DFT results

We ran GGA-PBEsol on Ir3Si2 (P-3m1) (+2% biaxial strain in the (0001) plane) and found that its cell volume per atom is 14.2 A^3/atom. We ran r2SCAN+SOC on Sc₃In₂N₅ (Immm) (+3% biaxial strain in the (100) plane) and found that its cell volume per atom is 12.4 A^3/atom. When Co5PdGe3 (Amm2) is calculated with GGA-PBEsol, the cell volume per atom is 12.2 A^3/atom. When Sc₃FeSe₆ (R3̄) is calculated with r²SCAN, the cell volume per atom is 23.9 A^3/atom. We ran HSE on SrRuO₃ (P6₃mc) (at 15 GPa) and found that its cell volume per atom is 11.7 A^3/atom. As measured, SrRuO3 (Pnma) at ambient pressure has a volume of 12.08 Å³/atom (diffraction). We ran r2SCAN+D3(BJ) on CClP (I4mm) and found that its cell volume per atom is 32.1 A^3/atom. We ran PET-OMAD-S (machine-learned potential) on CdSiAs2 (Amm2) and found that its cell volume per atom is 24.4 A^3/atom. We ran r2SCAN+SOC on BaMgAg₂Au₃ (C2) and found that its cell volume per atom is 21.2 A^3/atom. When SrPd₂CdAl (I4̄m2) is calculated with PET-OMat-S (machine-learned potential), the cell volume per atom is 22.2 A^3/atom. When Sr₃SnS (Pm3̄m) is calculated with MACE-MPA-0 (machine-learned potential), the cell volume per atom is 36.1 A^3/atom. We ran r²SCAN on In₄NAs₂Sb (P4̄m2) and found that its cell volume per atom is 26.1 A^3/atom. We ran r2SCAN+D3(BJ) on C₄H₁₅B₁₁Br₆Si (P1̄) (remark: doubtful: the cell isn't fully relaxed) and found that its cell volume per atom is 13.3 A^3/atom. Experimentally, it has a volume of 13.51 Å³/atom (150 K, diffraction). We ran r²SCAN on LaLuO₃ (P3m1) (+1.5% uniaxial strain along [11-20]) and found that its cell volume per atom is 14.7 A^3/atom. We ran GGA-PBEsol on LuAuTe2 (R-3m) and found that its cell volume per atom is 26.7 A^3/atom. When GaB₄As₃P₂ (R3m) is calculated with PET-OMat-S (machine-learned potential), the cell volume per atom is 14.6 A^3/atom. When YScCS (P6₃mc) is calculated with r²SCAN, the cell volume per atom is 17.3 A^3/atom. When La₄Ru₄AlGa (C2) is calculated with r²SCAN, the cell volume per atom is 22.2 A^3/atom. We ran HSEsol on CsRb₂PO₄ (I4̄2m) and found that its cell volume per atom is 20.0 A^3/atom. When Zr2Cu2GeSiSb2 (P-4m2) is calculated with GGA-PBEsol, the cell volume per atom is 17.9 A^3/atom. We ran r²SCAN on Cs₂WF₅ (P4/mmm) and found that its cell volume per atom is 22.3 A^3/atom. When VSn3S2Se6 (P2/m) is calculated with r2SCAN+rVV10, the cell volume per atom is 24.1 A^3/atom. When SnVS₄ (R3m) is calculated with rev-vdW-DF2, the cell volume per atom is 19.5 A^3/atom. When CaMn₂P₂ (I4/mmm) (no spin) is calculated with GGA-PBEsol, the cell volume per atom is 14.3 A^3/atom. When PtIn₂GeO₆ (R3) (+2.4% uniaxial strain along [0001]) is calculated with r²SCAN, the cell volume per atom is 12.0 A^3/atom. When Fe₂Pt₂Ni₃ (Cmmm) (+1% uniaxial strain along [100]) is calculated with PET-OMat-S (machine-learned potential), the cell volume per atom is 12.4 A^3/atom. We ran GGA-PBEsol on Ti₈AgPdZn₂ (I4/mmm) (-0.5% uniaxial strain along [001]) and found that its cell volume per atom is 15.9 A^3/atom. We ran DFT-LDA on C₁₀H₄Br₂N₄S₄ (P2₁/c) (at 2 GPa) and found that its cell volume per atom is 12.7 A^3/atom. As measured, C10H4Br2N4S4 (P21/c) at ambient pressure has a volume of 15.41 Å³/atom (296 K, diffraction). We ran PET-OMAD-S (machine-learned potential) on LiCo₂SbSe₄ (I4̄2m) (-1.5% biaxial strain in the (001) plane) and found that its cell volume per atom is 21.6 A^3/atom. We ran PET-MAD-S 1.6 (machine-learned potential) on RbAsS₃ (Immm) and found that its cell volume per atom is 29.3 A^3/atom. We ran r²SCAN on MnAu₃ (Pm3̄m) (remark: not the ground state) and found that its cell volume per atom is 17.2 A^3/atom. We ran r²SCAN on La₂Pt₄Al₃Si (P4̄m2) and found that its cell volume per atom is 19.2 A^3/atom. We ran GGA-PBEsol on WTa₂Al₈ (C2/m) (-2% uniaxial strain along [001]) and found that its cell volume per atom is 15.4 A^3/atom.